Calculated properties

crystal  symmetry  case  theory  remark  result  observed
cubic Fe  Fm-3m, No. 225  +1% uniaxial strain along [111]  rMS-RPBEl  doubtful  largest atomic spin magnetic moment 2.673 Bohr magnetons; E(ε) − E(0) -7.086 meV/atom; applied uniaxial stress (σ > 0 for tension) 3.049 GPa  unstrained Fe (fcc, Fm-3m): ordered moment = 0.7 μB (for Fe, metastable fcc phase)
wolframite-type NiWO₄  -  +2% biaxial strain in the (010) plane  LAK  -  largest atomic spin magnetic moment 1.703 Bohr magnetons  unstrained NiWO4 (P2/c): ordered moment = 2.25 μB (single crystal, for Ni, single-crystal neutron diffraction)
SrRuFeO6  P312  -  rev-vdW-DF2  doubtful: the run may have ended in a false, metastable or unconverged electronic or spin state  largest atomic spin magnetic moment 0.000 Bohr magnetons  -
rhombohedral NiAg₂Mn₂O₆ (nickel silver manganese oxide)  R-3, No. 148  -  DFT (PBEsol)  not the ground state  largest atomic spin magnetic moment 2.750 Bohr magnetons  -
trigonal InCdCrBr₆ (indium cadmium chromium bromide)  P312, No. 149  -  hybrid DFT (HSE06)  -  largest atomic spin magnetic moment 3.048 Bohr magnetons  -
orthorhombic CrSCl  Pmmn, No. 59  +1% biaxial strain in the (001) plane, other dimensions held  rev-vdW-DF2  -  largest atomic spin magnetic moment 2.896 Bohr magnetons; magnetocrystalline anisotropy energy (MAE, easy axis positive) -0.004 meV/atom; magnetocrystalline anisotropy energy per unit volume (positive values favor an easy axis) -0.031 MJ/m³; mL (most magnetic element) -0.022 Bohr magnetons; E(ε) − E(0) 1.664 meV/atom; mean in-plane normal stress in the tension-positive convention 1.585 GPa  -
monoclinic GdNbO₄  -  +3% biaxial strain in the (001) plane  hybrid DFT (HSE06)  -  largest atomic spin magnetic moment 6.946 Bohr magnetons  -
β-O  -  -  HSEsol  -  largest atomic spin magnetic moment 0.830 Bohr magnetons  -
trigonal CsMnBiCl₆ (cesium manganese bismuth chloride)  P312, No. 149  -  TASK  -  largest atomic spin magnetic moment 4.620 Bohr magnetons  -
rhombohedral K₂FeSe₂O₆  R-3m, No. 166  -  hybrid DFT (HSE06)  -  largest atomic spin magnetic moment 3.690 Bohr magnetons  -
monoclinic Ca₂CuF₈ (calcium copper fluoride)  C2/m, No. 12  -  DFT (r2SCAN)  -  largest atomic spin magnetic moment 0.587 Bohr magnetons  -
Cu2MnHfS4  I-42m  +1% biaxial strain in the (010) plane  DFT (PBEsol)  -  largest atomic spin magnetic moment 3.957 Bohr magnetons; E(ε) − E(0) 1.226 meV/atom; mean in-plane normal stress in the tension-positive convention 1.023 GPa  -
monoclinic MoPt₂S₆ (molybdenum platinum sulfide)  C2/m, No. 12  -  hybrid DFT (HSE06)  -  largest atomic spin magnetic moment 1.786 Bohr magnetons  -
Mo2VSe2Te4  P3m1  -  hybrid DFT (HSE06)  -  largest atomic spin magnetic moment 1.434 Bohr magnetons  -
monoclinic Mn₂GeCl₆  C2/m, No. 12  spins 90° spiral  hybrid DFT (HSE06)  -  largest atomic spin magnetic moment 4.502 Bohr magnetons  -
monoclinic CdMnSe₂ (cadmium manganese selenide)  Cm, No. 8  -  PBE0  -  largest atomic spin magnetic moment 4.468 Bohr magnetons  -
layered perovskite Rb₂NiF₄  -  spins up-up-down  DFT (PBEsol)  -  largest atomic spin magnetic moment 1.699 Bohr magnetons; ΔE with respect to the FM-start solution 0.015 meV per Ni atom  -
tetragonal Ba₂MnWO₆ (barium manganese tungsten oxide)  I4/mmm, No. 139  -  DFT (r2SCAN)  not the ground state  largest atomic spin magnetic moment 4.467 Bohr magnetons  Ba2MnWO6 (cubic double perovskite, Fm-3m): ordered moment = 4.5 μB (for Mn, 2 K, neutron powder diffraction)
cubic FeNbF₆ (iron niobium fluoride)  Fm-3m, No. 225  at 3 GPa  DFT (r2SCAN)  -  largest atomic spin magnetic moment 3.689 Bohr magnetons  -
trigonal BaMn₂F₆ (barium manganese fluoride)  P-31m, No. 162  spins parallel  B3PW91  -  largest atomic spin magnetic moment 4.630 Bohr magnetons  -
orthorhombic MoSnSe₄ (molybdenum tin selenide)  Imm2, No. 44  on the lattice of ZrSnSe4  MS0  -  largest atomic spin magnetic moment 1.752 Bohr magnetons  -
TiVSn2S8  P2/m  +2% biaxial strain in the (001) plane, other dimensions held  HSE06+D3(BJ)  -  largest atomic spin magnetic moment 1.069 Bohr magnetons  -
cubic FeTi₂S₄ (iron titanium sulfide)  Fd-3m, No. 227  at 6 GPa  WC  -  largest atomic spin magnetic moment 2.159 Bohr magnetons  -
monoclinic CdMnS₂ (cadmium manganese sulfide)  Cm, No. 8  +0.5% biaxial strain in the (100) plane  DFT (PBEsol)  -  largest atomic spin magnetic moment 4.094 Bohr magnetons; E(ε) − E(0) 0.293 meV/atom; mean in-plane normal stress in the tension-positive convention 0.473 GPa  -